First-principles data

compound, space group, theory, result, observed
monoclinic Cu3 K1 S2, C2/m, HSE06, theoretical smallest direct gap 1.65 eV, "band gap = 1.46 eV (powder, UV-vis absorption)"
ZnGa2SiN4, I-4, HSEsol, theoretical smallest direct gap 3.86 eV; density 5.68 g/cm^3, -
trigonal As4 Au7 Cs5, P-3m1, HSE06, theoretical smallest direct gap 2.04 eV, -
cubic Li3 Ta1 Te4, P-43m, HSE06, theoretical smallest direct gap 2.79 eV, -